Computed values

Q: What does HSE06 give for the S_Se⁰ defect (next to 4 Hg) in Hg3S4Se2Zn3 (space group Pmm2, #25) (24-atom cell)?
A: The calculated widest band gap in the vicinity of the Fermi level is 1.068 eV and the calculated E_gap (HOMO-LUMO) is 1.068 eV.

Q: What does PBEsol give for the Sb_C defect (site 2 of 3) in C3GaNSi3 (space group Pm, #6) (1 in 12)?
A: The calculated widest band gap in the vicinity of the Fermi level is 2.002 eV and the calculated E_gap (HOMO-LUMO) is 0.000 eV.

Q: What does HSE06 give for P substituting for Te (site 1 of 2) in Cd4HgS3Te2 (space group Cm) (1 in 6)?
A: The calculated widest band gap in the vicinity of the Fermi level is 0.292 eV and the calculated E_gap (HOMO-LUMO) is 0.000 eV.

Q: What does HSE12 give for the Y_In defect in cubic indium monophosphide (space group F-43m, #216) (1 in 16)?
A: The calculated widest band gap in the vicinity of the Fermi level is 1.848 eV and the calculated E_gap (HOMO-LUMO) is 1.848 eV.
Experimentally, InP (F-43m) has a band gap of 1.3 eV (p-type).

Q: What does HSE06 give for Ag2Cr3S8Ta (space group R-3m, #166)?
A: The calculated widest band gap in the vicinity of the Fermi level is 0.560 eV, the calculated E_gap (HOMO-LUMO) is 0.560 eV and the highest spin magnetic moment among all atomic sites is 3.083 μ_B.

Task: estimate the r²SCAN result for the Se_O defect in rutile tin(IV) oxide (space group P42/mnm, #136) (1 in 16).
Answer: calculated widest band gap in the vicinity of the Fermi level 0.834 eV and calculated E_gap (HOMO-LUMO) 0.834 eV
Measurements on undoped SnO2 (rutile, P42/mnm) find a band gap of 3.5 eV.

Q: What does HSE06+D3(BJ) give for the Te_I defect in IPoSb (space group C2/m, #12) (1 in 12)?
A: The calculated widest band gap in the vicinity of the Fermi level is 0.580 eV and the calculated E_gap (HOMO-LUMO) is 0.000 eV.

Task: estimate the HSE06 result for the V_P⁰ defect (site 2 of 4) in AsGa2In3P4 (space group Cm, #8) (30-atom cell).
Answer: calculated widest band gap in the vicinity of the Fermi level 1.185 eV and calculated E_gap (HOMO-LUMO) 0.000 eV

Task: estimate the PBEsol result for the Cs_K defect in Ba2IKO6 (space group R-3, #148) (1 in 4).
Answer: calculated widest band gap in the vicinity of the Fermi level 2.619 eV and calculated E_gap (HOMO-LUMO) 2.619 eV

Task: estimate the HSE06 result for CsN2V (space group Fd-3m, #227).
Answer: calculated widest band gap in the vicinity of the Fermi level 1.251 eV and calculated E_gap (HOMO-LUMO) 1.251 eV

Q: What does HSE06 give for the Te_Se defect in Pb4S3Se (space group Pmmm, #47) (1 in 4)?
A: The calculated widest band gap in the vicinity of the Fermi level is 0.831 eV and the calculated E_gap (HOMO-LUMO) is 0.831 eV.

Task: estimate the r²SCAN+D4 result for the V_Ga⁰ defect (site 1 of 4) in Al5CdGa5O16 (space group Cm, #8) (27-atom cell).
Answer: calculated widest band gap in the vicinity of the Fermi level 2.557 eV and calculated E_gap (HOMO-LUMO) 0.225 eV

Task: estimate the r²SCAN result for Sn substituting for Ga (site 3 of 4) in InGa4P4As (space group Imm2) (1 in 12).
Answer: calculated widest band gap in the vicinity of the Fermi level 1.193 eV and calculated E_gap (HOMO-LUMO) 0.000 eV

Task: estimate the HSE06 result for Cd4S3Te (space group Cm).
Answer: calculated widest band gap in the vicinity of the Fermi level 1.291 eV and calculated E_gap (HOMO-LUMO) 1.291 eV

Q: What does r²SCAN give for N12OP6Zn4 (space group I-43m, #217)?
A: The calculated widest band gap in the vicinity of the Fermi level is 3.519 eV and the calculated E_gap (HOMO-LUMO) is 3.519 eV.

Task: estimate the r²SCAN+rVV10 result for the Li_Mo defect in cupric molybdate-III (1 in 4) (remark: not the ground state).
Answer: calculated widest band gap in the vicinity of the Fermi level 0.422 eV and calculated E_gap (HOMO-LUMO) 0.422 eV

Q: What does HSE06 give for the F_i⁰ defect in AlFO4Se (space group P-1, #2) (28-atom cell)?
A: The calculated widest band gap in the vicinity of the Fermi level is 3.187 eV, the calculated E_gap (HOMO-LUMO) is 3.187 eV, the total magnetic moment per cell is 1 μ_B and the highest spin magnetic moment among all atomic sites is 0.637 μ_B.

Q: What does HSE06 give for Au5BaBr10Rb14 (space group I4/m, #87)?
A: The calculated widest band gap in the vicinity of the Fermi level is 3.157 eV and the calculated E_gap (HOMO-LUMO) is 0.000 eV.

Q: What does HSE06 give for Ag2CO3 (space group P21/m)?
A: The calculated widest band gap in the vicinity of the Fermi level is 1.878 eV and the calculated E_gap (HOMO-LUMO) is 1.878 eV.
As measured, it has a band gap of 2.5 eV (monoclinic).

Q: What does HSE06 give for KMnF3 (space group I4/mcm)?
A: The calculated widest band gap in the vicinity of the Fermi level is 5.190 eV, the calculated E_gap (HOMO-LUMO) is 5.190 eV and the highest spin magnetic moment among all atomic sites is 4.618 μ_B.
Experimentally, KMnF3 (Pnma) has an ordered moment of 4.8 μB (for Mn, give or take 0.2, at 10 K, by neutron diffraction, on a powder).

Q: What does HISS+SOC give for Te substituting for Se (next to 4 Cd) in Cd2ZnS2Se (space group R3) (1 in 4)?
A: The calculated widest band gap in the vicinity of the Fermi level is 1.947 eV and the calculated E_gap (HOMO-LUMO) is 1.947 eV.

Q: What does r²SCAN+rVV10 give for Ba5Nb4O15 (space group P-3m1, #164)?
A: The calculated widest band gap in the vicinity of the Fermi level is 3.193 eV and the calculated E_gap (HOMO-LUMO) is 3.193 eV.
Experiment gives it a band gap of 3.85 eV (layered perovskite).

Q: What does DD-r²SCANH give for the Pt_Ga defect in wolframite-type gallium orthotantalate (25% Pt) (remark: doubtful)?
A: The calculated widest band gap in the vicinity of the Fermi level is 2.055 eV.
Experimentally, undoped GaTaO4 (P2/c) has a band gap of 4.61 eV (powder, diffuse reflectance).

Task: estimate the DD-RSH-CAM result for BaCoH6K (space group F-43m, #216).
Answer: calculated widest band gap in the vicinity of the Fermi level 6.535 eV and calculated E_gap (HOMO-LUMO) 6.535 eV